First-principles data

ZnTiO3 (Pnma, no. 62)
functional: GW (G₀W₀@HSE06)
calculated electronic band gap: 4.1 eV
measured: ZnTiO3 (R-3): band gap = 3.1 eV

Na4GaCl5 (C2/m, no. 12)
functional: PET-OMat-S (machine-learned potential)
bulk modulus K: 22 GPa

TaCo3 (I4/mmm, no. 139)
functional: EAM (force field)
average volume per atom: 12 Å³ per atom
measured: TaCo3 (Pm-3m): volume = 12.36 Å³/atom (diffraction)

LiMnSbO (Pmma, no. 51)
functional: PBEsol+DMFT
maximum PM-phase persistent d-shell moment: 3.847 μB
largest instantaneous d-electron local moment: 3.996 μB